{"formula": "C4SiV6", "sg": "Cmcm, #63", "xc": "r2SCAN", "formation energy [eV per atom]": -0.62}
{"formula": "Ba3HfO15Ta4", "sg": "P4/mbm, #127", "xc": "r2SCAN", "bulk modulus [GPa]": 175}
{"formula": "Be8Mg7P32Si16Tc", "sg": "P1, #1", "xc": "r2SCAN", "largest atomic moment [μB]": 0.32, "magnetisation [T]": 0.00, "lead of parallel spins over the best other order [meV per magnetic atom]": -2}
{"formula": "Al8AsCu16In7S16Se16", "sg": "P1, #1", "xc": "r2SCANh", "formation energy [eV per atom]": -0.74}
{"formula": "β-magnesium silicide", "xc": "G0W0@r2SCAN", "calculated least direct gap by G0W0 with spin-orbit coupling [eV]": 2.67, "calculated excess of the least direct gap over the band gap by G0W0 with spin-orbit coupling [eV]": 1.90}
{"formula": "Mg6ZnMnO8", "sg": "P4/mmm", "xc": "HSE06", "largest atomic moment [μB]": 4.15, "magnetisation [T]": 0.00, "lead of parallel spins over the best other order [meV per magnetic atom]": -57}
{"formula": "Hf2NbAl", "sg": "Cmcm", "case": "(001) surface", "xc": "r2SCAN", "work function [eV]": 4.31}
{"formula": "silver bismuth tungstate", "sg": "C2/m, #12", "xc": "HSE06", "calculated band gap [eV]": 3.86}
{"formula": "N2Nb3", "sg": "R-3c, #167", "xc": "r2SCAN+rVV10", "elongation of the equilibrium shape": 1.13, "flatness of the equilibrium shape": 1, "mean surface energy of the equilibrium shape [J/m²]": 2.66, "formation energy of a 5 nm particle [eV per atom]": -0.937, "sphericity of the equilibrium shape": 0.95}
{"formula": "Ti2ZnC", "sg": "P63/mmc", "case": "(10-10) surface", "xc": "r2SCAN", "surface energy [J/m²]": 1.67}
{"formula": "Ba2O6PaSc", "sg": "Fm-3m, #225", "case": "(100) slab", "xc": "the study of adsorption in HSE06+D4 (starting from r2SCAN's structures)", "adsorption energy of CO by HSE06+D4 [eV]": -0.45}
{"formula": "V3Si2O8", "sg": "P21/c", "xc": "r2SCAN", "density [g/cm³]": 3.95, "energy above competing phases [meV/atom]": 46, "cohesive energy [eV/atom]": 6.27}
{"formula": "MgMo2O4", "sg": "Fd-3m, #227", "xc": "r2SCAN+U", "formation energy [eV per atom]": -2.25}
{"formula": "PbPd3", "sg": "Pm-3m, #221", "xc": "PBEsol", "magnetic moment [μB per atom]": 0.00}
{"formula": "CuPZr4", "sg": "P4/mcc, #124", "case": "(332) slab", "xc": "r2SCAN", "work function [eV]": 3.84}
{"formula": "AlSb", "sg": "F-43m", "case": "(110) surface", "lab value": "ionisation energy = 5.22 eV ((110) face), electron affinity = 3.65 eV (single crystal, (110) face, photoelectric threshold minus gap)", "xc": "DD-RSH-CAM, as a correction to r2SCAN+rVV10", "ionisation energy by DD-RSH-CAM [eV]": 5.22, "electron affinity by DD-RSH-CAM [eV]": 3.41}
{"formula": "Co5Ti", "sg": "Cmmm, #65", "case": "(131) slab", "xc": "r2SCAN", "adsorption energy of H2O by r2SCAN [eV]": -0.89}
{"formula": "NaO7V3", "sg": "Pnma, #62", "xc": "r2SCAN+U", "bulk modulus [GPa]": 45}
{"formula": "TiRhZn", "sg": "P-3m1", "xc": "r2SCAN", "shear modulus [GPa]": 50, "Young's modulus [GPa]": 137}
{"formula": "MnSbSe4", "sg": "C2/m, #12", "xc": "r2SCAN+rVV10", "remark": "the magnetic order is undecided", "magnetic moment [μB per atom]": 0.00}
{"formula": "GaO2Sn", "sg": "R-3m, #166", "xc": "r2SCAN, from the elastic constants", "longitudinal sound speed of a polycrystal [km/s]": 5.74, "shear sound speed of a polycrystal [km/s]": 2.98, "Debye temperature from the elastic constants [K]": 405}
{"formula": "Ag6GeO4(SO4)", "sg": "I41/amd", "case": "neutral Ag vacancy, Ag-rich", "xc": "r2SCAN", "formation energy [eV]": 0.80}
{"formula": "C27CoSi26", "sg": "F-43m, #216", "case": "(110) slab", "xc": "r2SCAN", "surface energy [J/m²]": 3.06}
{"formula": "AgGe2Sb3", "sg": "Cc", "xc": "r2SCAN+rVV10", "shear modulus [GPa]": 21, "Young's modulus [GPa]": 55}